Calculated properties

[r²SCAN] defect pyrochlore NaSbO₃: average volume per atom = 13.5 Å3/atom [measured: volume = 13.27 Å³/atom (diffraction)]